First-principles data

- Ti₂Co₅Cu [I4/mmm, no. 139]: DFT (PBEsol) average volume per atom 11.3 Å³ per atom
- YPd₂Sn [P6₃/mmc, no. 194]: PET-MAD-S 1.6 (machine-learned potential) average volume per atom 20.2 Å³ per atom; vs experiment: YPd2Sn (Fm-3m): volume 18.96 Å³/atom (diffraction)
- NaLiB12C2 [Pm]: DFT (r2SCAN) average volume per atom 7.7 Å³ per atom
- InAl2PSb2 [Imm2]: r²SCAN+D3(BJ)-ATM+SOC average volume per atom 27.6 Å³ per atom